Relaxed structures from a DFT study of interstitial Pt in WO3 (P21/c)

They can include metastable forms and reference structures, such as a clean host or a free molecule. Learned potentials proposed many of the starting structures, and made any amorphous part.

A periodic cell (48 O, 1 Pt and 16 W atoms, charge +6, net moment 2 μB), relaxed in DD-RSH-CAM with forces of up to 0.19 eV/Å left:
65
Lattice="0 -10.3897 0 10.5708 0 0.0118 5.0934 -5.1948 7.7434" pbc="T T T"
O 1.257 -8.324 0.019
O 3.902 -1.557 0.103
Pt 0.64 -6.465 0.524
O 2.224 -5.577 1.478
O 10.34 -5.038 1.506
O 5.021 -10.19 1.747
O 10.35 -10.115 1.722
W 6.52 -9.084 1.668
O 7.703 -5.306 1.716
O 4.986 -4.959 1.722
W 6.426 -3.969 1.707
W 1.346 -3.693 1.675
O 2.393 -10.611 1.798
O 7.718 -10.467 1.828
O 2.769 -8.033 2.028
O 10.702 -2.433 2.006
W 9.075 -11.725 2.137
W 11.834 -9.287 2.128
O 5.401 -7.584 2.053
W 3.851 -6.618 2.115
O 8.007 -2.715 2.063
O 5.436 -2.378 2.146
W 4.024 -11.669 2.221
O 10.756 -7.407 2.151
O 2.823 -2.788 2.222
O 8.005 -7.885 2.253
W 9.017 -6.444 2.327
O 6.549 -4.143 3.749
O 9.245 -11.492 3.827
O 3.833 -6.304 3.805
O 11.735 -4.255 3.771
O 3.94 -11.374 3.947
O 6.395 -9.348 3.899
O 11.787 -9.315 3.888
O 9.075 -6.054 3.97
W 6.472 -3.726 5.427
O 5.057 -13.02 5.479
O 7.72 -12.882 5.548
O 7.736 -7.617 5.504
W 11.741 -4.128 5.488
O 10.339 -13.181 5.617
O 12.862 -12.873 5.605
W 6.677 -9.061 5.56
O 10.287 -7.869 5.655
O 12.968 -7.666 5.673
W 11.694 -8.865 5.783
O 5.049 -7.982 5.755
W 14.151 -11.773 5.907
O 7.937 -10.304 5.862
O 5.285 -5.238 5.949
O 13.169 -5.113 5.867
W 9.334 -11.735 5.998
O 10.643 -10.521 5.957
O 13.292 -10.267 6.034
W 4.028 -6.503 6.038
O 10.508 -5.367 6.028
W 8.956 -6.349 6.178
O 7.806 -5.017 6.18
O 5.567 -10.663 6.482
O 11.732 -14.077 7.731
O 14.488 -12.137 7.702
O 9.148 -11.924 7.698
O 11.658 -8.834 7.707
O 6.613 -8.692 7.723
O 14.388 -6.62 7.75

A periodic cell (48 O, 1 Pt and 16 W atoms, charge +5, net moment 1 μB), relaxed in DD-RSH-CAM with forces of up to 0.22 eV/Å left:
65
Lattice="0 -10.3897 0 10.5708 0 0.0118 5.0934 -5.1948 7.7434" pbc="T T T"
O 9.193 -6.693 0.015
O 1.255 -8.807 0.054
O 6.693 -3.65 0.067
O 3.827 -1.566 0.116
O 9.341 -1.648 0.087
O 7.682 -10.648 1.641
O 2.497 -5.404 1.647
W 1.467 -3.998 1.564
O 5.041 -10.256 1.709
W 6.483 -9.242 1.651
O 10.267 -4.835 1.729
O 10.396 -10.206 1.815
W 1.297 -8.82 1.759
W 8.999 -6.602 1.777
O 5.126 -5.02 1.777
W 6.533 -3.737 1.775
O 2.426 -10.501 1.89
O 7.67 -5.45 1.895
O 2.803 -7.897 2.048
W 3.739 -11.642 2.149
W 9.273 -11.506 2.144
O 8.078 -8.066 2.064
O 5.493 -7.679 2.107
O 5.434 -2.377 2.073
O 10.676 -7.489 2.167
W 4.133 -6.493 2.175
O 2.739 -2.798 2.159
O 8.215 -2.987 2.389
O 10.707 -2.47 2.363
Pt 9.824 -3.878 3.359
O 9.075 -11.318 3.833
O 6.555 -9.427 3.753
O 3.868 -11.499 3.897
O 11.749 -9.198 3.864
O 3.976 -6.317 3.863
O 9.195 -5.735 3.859
O 11.626 -4.382 3.875
O 6.382 -4.109 3.895
O 10.076 -13.291 5.219
W 6.68 -9.116 5.448
O 7.745 -7.702 5.444
O 12.854 -12.91 5.605
W 11.69 -8.949 5.569
O 5.093 -8.014 5.649
W 6.37 -3.789 5.587
O 4.873 -13.158 5.71
O 7.581 -12.886 5.666
O 10.255 -7.886 5.688
O 12.974 -7.693 5.688
W 11.912 -3.983 5.713
W 14.418 -11.532 5.875
O 10.569 -10.57 5.927
O 5.266 -10.528 5.934
O 7.907 -10.358 5.943
O 13.15 -10.31 5.93
O 13.177 -5.145 5.917
W 9.22 -11.743 5.985
O 7.782 -5.133 6.03
W 4.01 -6.656 6.096
O 5.215 -5.362 6.054
O 10.478 -5.334 6.138
W 9.048 -6.378 6.176
O 6.538 -8.859 7.645
O 11.638 -14.066 7.667
O 9.241 -12.034 7.676

A periodic cell (48 O, 1 Pt and 16 W atoms, charge +4), relaxed in DD-RSH-CAM with forces of up to 0.27 eV/Å left:
65
Lattice="0 -10.3897 0 10.5708 0 0.0118 5.0934 -5.1948 7.7434" pbc="T T T"
O 9.316 -6.71 0.037
O 3.975 -1.586 0.017
O 6.492 -8.769 0.101
O 4.056 -6.81 0.089
O 9.191 -1.651 0.132
W 1.28 -9.249 1.68
O 5.218 -5.121 1.651
W 6.626 -4.027 1.653
W 1.153 -3.771 1.685
O 2.56 -10.472 1.805
O 7.825 -10.423 1.809
O 10.44 -10.298 1.777
W 6.508 -9.074 1.789
O 2.555 -5.262 1.833
O 7.92 -5.248 1.791
O 10.512 -5.059 1.768
O 5.149 -10.237 1.861
O 2.805 -7.887 2.126
O 10.789 -7.661 2.104
W 3.804 -6.446 2.073
O 2.717 -2.699 2.129
W 3.997 -11.822 2.249
O 8.1 -7.892 2.156
W 9.322 -6.605 2.236
O 5.414 -2.526 2.179
O 10.624 -2.422 2.169
W 9.066 -11.681 2.318
O 7.955 -2.667 2.31
O 5.601 -7.542 2.557
O 3.912 -11.528 3.946
O 6.662 -9.508 3.944
O 11.785 -9.331 3.869
O 9.293 -6.266 3.93
O 4.05 -6.063 3.9
O 11.821 -4.132 3.928
O 9.171 -11.377 4.014
O 6.494 -4.566 4.022
Pt 5.866 -6.547 4.424
O 4.982 -7.965 5.407
O 7.462 -7.458 5.424
O 5.01 -13.203 5.635
O 7.642 -12.815 5.589
W 6.544 -9.278 5.631
W 11.67 -9.042 5.555
O 10.224 -8.034 5.648
O 12.931 -7.664 5.646
W 11.727 -3.91 5.613
W 6.489 -14.152 5.69
O 10.246 -13.189 5.662
O 12.937 -12.914 5.743
O 5.309 -10.538 5.991
O 13.194 -10.284 5.998
O 5.422 -5.589 6.049
O 10.65 -5.409 6.034
W 9.237 -11.703 6.106
W 14.297 -11.659 6.092
O 10.633 -10.603 6.059
O 8.017 -10.227 6.136
W 9.088 -6.404 6.084
O 13.244 -5.071 6.147
O 8.036 -4.992 6.081
W 14.24 -6.526 6.214
O 6.423 -14.141 7.67
O 6.381 -8.765 7.713
O 11.788 -8.842 7.725

A periodic cell (48 O, 1 Pt and 16 W atoms, charge +3, net moment 1 μB), relaxed in DD-RSH-CAM with forces of up to 0.32 eV/Å left:
65
Lattice="0 -10.3897 0 10.5708 0 0.0118 5.0934 -5.1948 7.7434" pbc="T T T"
O 3.674 -6.721 0.006
O 9.172 -6.616 0.028
O 1.474 -8.808 0.067
O 3.945 -1.486 0.059
O 9.139 -1.53 0.116
Pt 1.807 -6.943 0.703
O 10.331 -10.239 1.723
W 6.494 -9.204 1.694
O 5.071 -5.038 1.683
W 6.557 -4.004 1.67
W 1.144 -3.874 1.689
O 5.057 -10.246 1.768
O 10.818 -7.501 1.833
O 2.426 -5.377 1.795
O 10.338 -4.988 1.788
O 2.431 -10.619 1.859
O 7.731 -10.554 1.868
W 1.235 -9.352 1.872
O 7.754 -5.359 1.889
O 5.489 -2.459 2.024
O 8.083 -7.99 2.092
O 5.464 -7.581 2.088
O 2.787 -2.817 2.103
O 10.705 -2.361 2.057
W 9.097 -11.798 2.208
W 9.154 -6.594 2.185
O 8.033 -2.812 2.222
W 3.97 -1.49 2.187
O 2.839 -7.959 2.296
W 4.049 -6.514 2.308
O 6.403 -9.242 3.831
O 11.638 -9.238 3.801
O 6.359 -4.168 3.844
O 11.727 -4.067 3.846
O 3.963 -11.587 3.879
O 9.215 -11.485 3.913
O 9.271 -6.43 3.889
O 4.04 -6.182 3.974
O 7.655 -12.926 5.532
W 6.404 -8.963 5.536
W 6.517 -3.886 5.536
W 11.831 -9.013 5.583
O 7.661 -7.717 5.647
O 12.951 -7.679 5.594
W 11.715 -3.798 5.551
O 10.251 -13.13 5.718
O 12.942 -12.901 5.65
O 4.951 -7.9 5.705
O 5.002 -13.151 5.774
O 13.106 -10.33 5.798
O 10.292 -7.99 5.784
O 7.823 -10.329 5.861
O 7.85 -5.171 5.879
W 9.102 -11.565 5.977
O 5.226 -10.506 5.988
O 10.526 -5.337 5.989
O 13.133 -5.123 5.967
W 14.452 -11.684 6.064
O 10.504 -10.535 6.077
W 9.168 -6.478 6.092
W 14.412 -6.358 6.172
O 5.253 -5.298 6.183
O 11.691 -14.129 7.748
O 11.833 -8.954 7.718
O 6.395 -8.903 7.725

A periodic cell (48 O, 1 Pt and 16 W atoms, charge +2), relaxed in DD-RSH-CAM with forces of up to 0.19 eV/Å left:
65
Lattice="0 -10.3897 0 10.5708 0 0.0118 5.0934 -5.1948 7.7434" pbc="T T T"
O 1.295 -8.888 0.013
O 3.983 -1.476 0.017
O 4.008 -6.6 0.064
O 9.264 -6.647 0.132
O 9.223 -1.455 0.059
W 6.521 -3.96 1.607
W 6.543 -9.197 1.692
W 1.243 -4.017 1.682
O 2.453 -10.456 1.778
O 7.779 -10.488 1.849
O 5.086 -10.227 1.751
O 10.37 -10.203 1.834
W 11.687 -9.031 1.757
O 2.488 -5.289 1.841
O 7.759 -5.301 1.809
O 5.112 -5.021 1.797
O 10.351 -5.035 1.853
O 5.421 -2.387 1.927
W 3.739 -11.643 2.02
O 2.706 -2.682 2.001
O 2.731 -7.909 2.093
O 8.026 -7.898 2.146
O 5.424 -7.617 2.09
O 10.684 -7.562 2.134
O 7.991 -2.745 2.093
O 10.682 -2.42 2.076
W 9.197 -11.815 2.22
W 3.942 -6.602 2.219
W 9.106 -6.508 2.261
O 11.839 -9.298 3.815
Pt 5.184 -12.963 3.879
O 9.157 -11.556 3.927
O 3.859 -11.473 3.851
O 6.46 -9.261 3.863
O 3.92 -6.305 3.92
O 6.497 -4.067 3.937
O 11.792 -4.008 3.867
O 9.128 -6.272 3.976
W 11.861 -9.065 5.532
W 6.441 -8.959 5.564
O 12.929 -7.667 5.65
W 11.752 -3.749 5.573
O 10.265 -13.147 5.718
O 12.956 -12.818 5.704
O 10.276 -8.011 5.665
O 4.959 -7.946 5.694
O 7.653 -7.652 5.682
O 4.955 -13.176 5.829
O 7.673 -12.876 5.785
W 6.654 -3.926 5.769
O 10.604 -10.533 5.933
O 7.896 -10.271 5.942
O 13.176 -5.073 5.945
O 5.27 -10.542 5.99
O 13.197 -10.266 5.992
W 9.277 -6.547 6.034
O 10.587 -5.365 5.961
O 5.299 -5.338 6.035
O 7.935 -5.104 5.982
W 9.139 -11.545 6.1
W 14.411 -6.363 6.103
W 14.439 -11.613 6.187
O 11.727 -14.108 7.736
O 6.379 -8.958 7.719
O 11.696 -8.932 7.662

A periodic cell (48 O, 1 Pt and 16 W atoms, charge +3, net moment 1 μB), relaxed in DD-RSH-CAM with forces of up to 0.22 eV/Å left:
65
Lattice="0 -10.3897 0 10.5708 0 0.0118 5.0934 -5.1948 7.7434" pbc="T T T"
O 6.464 -8.802 0.092
O 4.101 -6.801 0.074
O 9.338 -6.713 0.058
O 9.277 -1.594 0.116
O 4.051 -1.531 0.083
W 1.293 -9.237 1.677
O 2.479 -5.271 1.712
O 5.142 -5.075 1.72
W 6.605 -4.027 1.681
W 1.119 -3.771 1.694
O 2.538 -10.497 1.806
O 7.797 -10.433 1.817
O 10.426 -10.265 1.806
W 6.473 -9.047 1.79
O 7.86 -5.29 1.8
O 10.442 -5.034 1.824
O 5.122 -10.211 1.909
O 2.791 -7.91 2.054
O 8.09 -7.913 2.124
O 10.782 -7.649 2.119
W 3.737 -6.418 2.108
O 2.728 -2.721 2.099
W 9.305 -6.617 2.247
O 5.428 -2.495 2.203
O 10.643 -2.394 2.177
W 3.983 -11.829 2.26
W 9.055 -11.658 2.294
O 7.978 -2.682 2.25
O 5.589 -7.503 2.485
O 6.673 -9.44 3.943
O 11.835 -9.309 3.868
O 9.23 -6.32 3.947
O 3.755 -6.136 3.878
O 6.504 -4.463 3.948
O 11.848 -4.133 3.91
O 3.873 -11.548 3.96
O 9.149 -11.387 3.995
Pt 5.867 -6.438 4.312
O 5.064 -7.894 5.39
O 5.054 -13.171 5.638
O 10.286 -13.175 5.636
O 7.688 -12.851 5.601
W 6.524 -9.265 5.643
W 11.721 -9.064 5.564
W 11.705 -3.962 5.606
W 6.509 -14.161 5.671
O 10.334 -7.983 5.67
O 7.68 -7.652 5.697
O 12.999 -7.699 5.714
O 12.96 -12.925 5.78
O 10.648 -10.59 6.024
O 5.299 -10.536 5.962
O 13.219 -10.282 6.027
O 5.434 -5.511 5.973
O 10.663 -5.409 5.985
W 9.24 -11.69 6.11
W 14.281 -11.699 6.107
O 7.986 -10.296 6.137
W 9.057 -6.477 6.127
O 13.268 -5.069 6.138
O 8.025 -5.037 6.059
W 14.291 -6.515 6.183
O 6.42 -14.153 7.67
O 11.753 -8.879 7.744
O 6.291 -8.785 7.719

A periodic cell (48 O and 16 W atoms), relaxed in HSE06 with forces of up to 0.21 eV/Å left:
64
Lattice="0 -10.3897 0 10.5708 0 0.0118 5.0934 -5.1948 7.7434" pbc="T T T"
O 3.969 -6.763 0.056
O 9.242 -6.74 0.06
O 9.265 -1.571 0.061
O 3.959 -1.541 0.051
O 2.46 -10.503 1.734
O 5.061 -10.207 1.728
O 10.341 -10.208 1.743
W 1.238 -9.168 1.672
W 6.514 -9.154 1.679
O 7.744 -5.309 1.745
O 5.058 -5.011 1.733
O 10.346 -5.015 1.731
W 1.227 -3.956 1.675
W 6.521 -3.97 1.678
O 7.754 -10.512 1.782
O 2.468 -5.317 1.786
O 5.435 -7.596 2.108
O 10.723 -2.402 2.123
W 3.914 -11.772 2.214
W 9.185 -11.761 2.22
O 2.74 -7.935 2.168
O 8.029 -7.933 2.165
O 10.713 -7.587 2.161
W 3.896 -6.564 2.214
W 9.197 -6.577 2.22
O 2.746 -2.738 2.154
O 8.03 -2.741 2.161
O 5.432 -2.387 2.154
O 6.499 -9.359 3.837
O 11.76 -9.348 3.85
O 11.781 -4.163 3.847
O 9.196 -11.451 3.931
O 3.865 -11.399 3.919
O 3.923 -6.249 3.928
O 9.15 -6.203 3.922
O 6.475 -4.141 3.852
O 4.91 -13.165 5.611
O 7.61 -12.811 5.614
O 12.898 -12.825 5.619
W 6.589 -9.127 5.559
W 11.703 -8.963 5.553
O 10.196 -7.969 5.606
O 7.609 -7.624 5.614
O 12.897 -7.622 5.617
W 11.878 -3.933 5.572
W 6.418 -3.769 5.554
O 10.238 -13.209 5.678
O 4.949 -8.017 5.662
O 5.3 -10.562 6.014
O 10.596 -10.56 6.043
O 7.938 -10.268 5.957
O 13.176 -10.226 6.038
O 5.319 -5.372 6.036
O 10.59 -5.372 6.013
O 13.226 -5.08 5.969
O 7.901 -5.026 6.029
W 9.246 -11.747 6.081
W 14.364 -11.575 6.097
W 14.533 -6.552 6.085
W 9.082 -6.382 6.088
O 11.716 -14.052 7.71
O 6.38 -13.997 7.71
O 6.432 -8.854 7.706
O 11.665 -8.8 7.718

A periodic cell (48 O and 16 W atoms), relaxed in DD-RSH-CAM with forces of up to 0.22 eV/Å left:
64
Lattice="0 -10.3897 0 10.5708 0 0.0118 5.0934 -5.1948 7.7434" pbc="T T T"
O 3.966 -6.695 0.061
O 9.231 -6.671 0.06
O 3.947 -1.475 0.058
O 9.258 -1.506 0.063
W 1.228 -9.169 1.688
W 6.518 -9.172 1.689
W 1.23 -3.98 1.688
W 6.515 -3.977 1.693
O 2.49 -10.452 1.798
O 7.79 -10.466 1.841
O 5.098 -10.25 1.784
O 10.38 -10.253 1.799
O 2.507 -5.271 1.841
O 7.778 -5.259 1.805
O 5.096 -5.058 1.796
O 10.385 -5.059 1.788
O 2.686 -7.885 2.121
O 7.973 -7.881 2.119
O 5.379 -7.644 2.081
O 10.652 -7.631 2.123
O 2.688 -2.687 2.115
O 7.973 -2.689 2.12
O 5.368 -2.436 2.12
O 10.667 -2.45 2.094
W 3.898 -11.773 2.223
W 9.185 -11.775 2.226
W 3.898 -6.582 2.223
W 9.181 -6.577 2.228
O 3.851 -11.465 3.919
O 9.188 -11.523 3.934
O 6.485 -9.295 3.858
O 11.745 -9.275 3.867
O 3.909 -6.327 3.928
O 9.14 -6.273 3.927
O 6.461 -4.08 3.866
O 11.766 -4.101 3.866
W 6.583 -9.122 5.572
W 11.695 -8.968 5.569
W 11.865 -3.932 5.579
W 6.41 -3.77 5.564
O 10.273 -13.166 5.736
O 4.949 -13.119 5.662
O 7.643 -12.87 5.679
O 12.935 -12.882 5.672
O 4.986 -7.974 5.724
O 10.233 -7.928 5.668
O 7.646 -7.681 5.67
O 12.928 -7.68 5.679
O 7.871 -10.327 5.922
O 13.157 -5.137 5.928
O 5.235 -10.516 5.982
O 10.531 -10.519 6.002
O 13.116 -10.288 5.995
O 5.25 -5.324 5.998
O 10.522 -5.325 5.987
O 7.835 -5.086 5.988
W 9.228 -11.742 6.092
W 14.358 -11.573 6.101
W 14.518 -6.546 6.095
W 9.071 -6.377 6.096
O 6.363 -14.068 7.728
O 11.707 -14.122 7.725
O 6.42 -8.927 7.727
O 11.649 -8.875 7.737

A periodic cell (48 O, 1 Pt and 16 W atoms, charge +4), relaxed in HSE06 with forces of up to 0.14 eV/Å left:
65
Lattice="0 -10.3897 0 10.5708 0 0.0118 5.0934 -5.1948 7.7434" pbc="T T T"
O 9.267 -1.668 0.045
O 3.887 -1.602 0.038
O 9.249 -6.695 0.098
W 1.418 -3.87 1.534
O 7.613 -10.582 1.587
W 6.42 -9.083 1.649
O 2.392 -5.356 1.555
O 7.617 -5.416 1.643
O 2.432 -10.543 1.702
O 4.986 -10.151 1.665
O 10.322 -10.212 1.724
W 1.369 -9.12 1.658
O 4.987 -4.955 1.681
O 10.226 -4.8 1.684
W 6.575 -3.982 1.661
W 9.118 -11.5 2.121
O 2.759 -7.906 2.061
O 5.447 -7.563 2.139
W 9.179 -6.638 2.075
W 3.941 -6.476 2.145
O 5.462 -2.333 2.149
W 3.982 -11.742 2.205
O 8.042 -7.999 2.198
O 10.686 -7.563 2.167
O 2.755 -2.771 2.157
O 10.689 -2.407 2.349
O 8.197 -2.942 2.35
Pt 9.797 -3.848 3.337
O 6.495 -9.459 3.732
O 9.01 -11.239 3.821
O 11.761 -9.316 3.802
O 3.841 -6.197 3.839
O 9.16 -5.802 3.756
O 6.376 -4.179 3.814
O 3.862 -11.397 3.9
O 11.627 -4.352 3.852
O 10.043 -13.258 5.195
W 6.594 -9.092 5.432
O 7.67 -7.675 5.399
W 11.666 -8.958 5.502
O 4.996 -8.012 5.544
O 10.21 -7.894 5.532
W 6.342 -3.783 5.51
O 4.838 -13.154 5.612
O 7.539 -12.842 5.554
O 12.834 -12.839 5.598
O 12.909 -7.64 5.579
W 11.867 -3.929 5.681
O 10.555 -10.57 5.933
W 9.154 -11.703 5.979
O 5.274 -10.521 6.012
O 7.882 -10.308 5.988
O 13.147 -10.255 6.003
O 5.205 -5.368 6.026
O 7.782 -5.097 6.009
O 13.159 -5.08 5.951
W 14.389 -11.533 6.079
W 14.509 -6.621 6.065
W 9.047 -6.366 6.103
O 10.492 -5.3 6.129
O 6.474 -8.683 7.613
O 6.35 -14 7.707
O 11.605 -13.923 7.661
O 9.164 -12.053 7.676
O 11.687 -8.755 7.72

A periodic cell (48 O, 1 Pt and 16 W atoms, charge +4), relaxed in r2SCAN with forces of up to 0.13 eV/Å left:
65
Lattice="0 -10.3897 0 10.5708 0 0.0118 5.0934 -5.1948 7.7434" pbc="T T T"
O 3.968 -1.682 0.046
O 6.51 -8.69 0.065
O 4.058 -6.894 0.09
O 9.305 -6.841 0.057
O 9.193 -1.751 0.151
O 5.135 -5.06 1.606
O 2.485 -10.571 1.714
O 7.743 -10.521 1.731
O 10.356 -10.223 1.72
W 1.278 -9.243 1.686
O 7.841 -5.341 1.713
O 10.405 -4.985 1.694
W 6.614 -4.02 1.654
W 1.144 -3.761 1.694
O 5.074 -10.187 1.786
W 6.499 -9.073 1.771
O 2.45 -5.356 1.759
W 3.782 -6.461 2.068
O 2.857 -7.981 2.188
O 8.156 -7.985 2.243
O 10.861 -7.591 2.18
W 9.32 -6.611 2.249
O 2.789 -2.801 2.218
O 5.489 -2.465 2.248
O 10.709 -2.339 2.246
W 3.995 -11.825 2.255
W 9.062 -11.681 2.323
O 8.034 -2.758 2.388
O 5.642 -7.507 2.547
O 11.826 -9.424 3.849
O 6.648 -9.574 3.928
O 9.278 -6.166 3.949
O 4.019 -6.009 3.892
O 11.827 -4.251 3.909
O 3.899 -11.42 3.96
O 9.163 -11.267 4.025
O 6.525 -4.582 3.985
Pt 5.878 -6.534 4.409
O 4.967 -7.999 5.408
O 7.477 -7.444 5.394
O 7.598 -12.735 5.531
O 4.946 -13.235 5.559
O 10.194 -13.245 5.582
W 6.548 -9.291 5.642
W 11.697 -9.034 5.551
O 10.192 -8.076 5.575
O 12.887 -7.575 5.566
W 11.726 -3.931 5.61
W 6.485 -14.125 5.684
O 12.866 -12.832 5.655
W 9.254 -11.697 6.099
W 14.289 -11.668 6.101
O 10.717 -10.653 6.111
O 5.372 -10.602 6.069
O 13.275 -10.195 6.097
W 9.084 -6.415 6.099
O 5.454 -5.581 6.095
O 10.703 -5.461 6.108
O 8.066 -4.952 6.138
O 8.082 -10.166 6.2
W 14.258 -6.516 6.226
O 13.305 -4.998 6.233
O 6.417 -14.028 7.66
O 6.398 -8.677 7.706
O 11.775 -8.747 7.711

A periodic cell (48 O, 1 Pt and 16 W atoms, charge +4), relaxed in DD-RSH-CAM with forces of up to 0.29 eV/Å left:
65
Lattice="0 -10.3897 0 10.5708 0 0.0118 5.0934 -5.1948 7.7434" pbc="T T T"
O 9.285 -1.627 0.045
O 3.874 -1.544 0.032
O 9.238 -6.637 0.088
W 1.425 -3.865 1.543
O 7.647 -10.556 1.617
W 6.429 -9.078 1.646
O 2.417 -5.32 1.604
O 5.03 -10.175 1.695
W 1.369 -9.119 1.665
O 7.631 -5.396 1.677
O 5.013 -4.981 1.72
O 10.244 -4.799 1.707
W 6.58 -3.987 1.672
O 2.466 -10.496 1.756
O 10.353 -10.24 1.766
O 2.728 -7.865 2.011
W 9.12 -11.502 2.124
O 5.42 -7.589 2.094
O 10.656 -7.576 2.122
W 9.176 -6.628 2.069
W 3.935 -6.475 2.143
O 2.731 -2.725 2.111
O 5.437 -2.354 2.11
W 3.988 -11.735 2.203
O 8.023 -7.967 2.165
O 8.206 -2.939 2.334
O 10.683 -2.428 2.346
Pt 9.809 -3.845 3.326
O 6.495 -9.405 3.737
O 9.174 -5.821 3.736
O 9.005 -11.274 3.812
O 11.75 -9.248 3.81
O 3.847 -6.257 3.828
O 6.37 -4.124 3.825
O 3.88 -11.449 3.891
O 11.614 -4.329 3.855
O 10.053 -13.236 5.195
W 6.599 -9.1 5.434
O 7.707 -7.722 5.442
W 11.669 -8.956 5.506
W 6.343 -3.78 5.516
O 7.563 -12.884 5.599
O 12.855 -12.89 5.629
O 5.04 -7.97 5.587
O 10.25 -7.863 5.579
O 12.946 -7.688 5.626
O 4.871 -13.12 5.655
W 11.862 -3.943 5.676
O 10.515 -10.54 5.897
O 7.837 -10.354 5.944
O 13.111 -5.128 5.923
W 9.159 -11.706 5.966
O 5.224 -10.482 5.98
O 13.105 -10.306 5.951
O 5.155 -5.332 5.989
O 7.746 -5.139 5.962
W 14.381 -11.531 6.076
W 14.513 -6.624 6.072
W 9.036 -6.363 6.101
O 10.447 -5.268 6.101
O 6.475 -8.74 7.621
O 6.35 -14.069 7.717
O 11.606 -13.971 7.663
O 9.177 -12.01 7.656
O 11.689 -8.802 7.738

A periodic cell (48 O, 1 Pt and 16 W atoms, charge +5, atomic moments summing to 0.9 μB), relaxed in r2SCAN with forces of up to 0.19 eV/Å left:
65
Lattice="0 -10.3897 0 10.5708 0 0.0118 5.0934 -5.1948 7.7434" pbc="T T T"
O 6.445 -8.662 0.04
O 4.014 -6.8 0.078
O 9.13 -1.648 0.13
O 5.094 -4.999 1.591
O 10.359 -4.965 1.634
W 6.592 -4.007 1.605
O 2.43 -10.57 1.717
O 7.675 -10.509 1.735
W 6.447 -9.035 1.747
O 7.805 -5.343 1.655
W 11.66 -3.731 1.678
O 5.023 -10.151 1.757
O 10.305 -10.18 1.75
W 1.232 -9.248 1.84
O 2.396 -5.343 1.789
W 3.737 -6.445 2.026
O 10.849 -7.561 2.131
W 3.97 -11.82 2.198
O 2.852 -7.973 2.19
O 8.128 -7.972 2.186
W 9.289 -6.595 2.188
O 2.76 -2.791 2.166
O 5.478 -2.438 2.157
O 10.653 -2.304 2.185
W 8.987 -11.673 2.303
O 7.994 -2.77 2.391
O 5.614 -7.44 2.51
O 11.831 -9.399 3.843
O 3.894 -11.449 3.911
O 6.566 -9.509 3.906
O 9.274 -6.174 3.888
O 4.008 -5.987 3.885
O 6.493 -4.665 3.885
O 11.708 -4.187 3.877
O 9.109 -11.247 4.005
Pt 5.858 -6.463 4.375
O 7.45 -7.385 5.332
O 4.939 -7.937 5.376
O 4.939 -13.308 5.512
O 12.878 -7.519 5.519
O 10.115 -13.16 5.559
O 12.802 -12.808 5.621
O 7.547 -12.652 5.595
W 6.4 -9.26 5.622
W 11.939 -9.127 5.603
O 10.204 -8.072 5.611
W 11.549 -3.888 5.582
W 6.669 -14.164 5.92
O 8.049 -4.903 5.939
W 14.37 -11.949 5.998
O 5.321 -10.61 6.027
O 13.312 -10.204 5.969
W 9.165 -6.649 5.995
W 9.184 -11.535 6.084
O 10.698 -10.592 6.092
O 5.422 -5.544 6.071
O 10.61 -5.428 6.073
O 8.04 -10.067 6.16
W 14.203 -6.393 6.207
O 13.222 -4.922 6.206
O 6.445 -13.986 7.71
O 14.4 -12.087 7.73
O 6.356 -8.663 7.673
O 11.804 -8.744 7.65
O 8.988 -6.839 7.724
